Computed values

Ag5Pd6Mg [Cmmm, no. 65]; EAM (force field) (remark: doubtful: it relaxed to a cell whose proportions differ from the given one's by over 8%); volume per atom 16 A^3/atom
Pt4V3Ta [Fmm2, no. 42]; r²SCAN; volume per atom 15 A^3/atom
Mo2VCsO8 [P-3m1, no. 164]; SevenNet-l3i5 (machine-learned potential); volume per atom 20 A^3/atom; vs expt.: volume 18.45 Å³/atom (diffraction)
Au2Cs2I5Br [Fmm2, no. 42]; GGA-PBEsol; volume per atom 39 A^3/atom
RbLiZnTe2 [I-4m2]; HSE; volume per atom 30 A^3/atom
L10 CuAu; EAM (force field) (remark: doubtful: it relaxed to a cell whose proportions differ from the given one's by over 8%); volume per atom 14 A^3/atom; vs expt.: volume 14.39 Å³/atom (diffraction)
FeTaGe [P-62m, no. 189]; GGA-PBEsol; volume per atom 14 A^3/atom
Hg6Cd4Se4TeS5 [Pm, no. 6]; GGA-PBEsol; volume per atom 27 A^3/atom
Mo2CaBaO8 [I-4, no. 82]; HSE; volume per atom 15 A^3/atom
Pb2NaRbAs2 [Cm, no. 8]; DFT-LDA; volume per atom 29 A^3/atom
CdI2 [P-3m1]; r²SCAN+D3(BJ); volume per atom 36 A^3/atom; vs expt.: volume 35.47 Å³/atom (diffraction)
VNbHf4Ge4 [P4/m, no. 83]; GGA-PBEsol; volume per atom 17 A^3/atom
SnSc2Zr [P4/mmm, no. 123]; r²SCAN; volume per atom 22 A^3/atom
BiCs4SbO5 [Cm, no. 8]; GGA-PBEsol; volume per atom 27 A^3/atom
SiP [Pnnm, no. 58]; r²SCAN; volume per atom 21 A^3/atom; vs expt.: SiP (Cmc21): volume 20.64 Å³/atom (293 K, diffraction)
YSiGeTaO8 [I-4m2, no. 119]; GGA-PBEsol; volume per atom 11 A^3/atom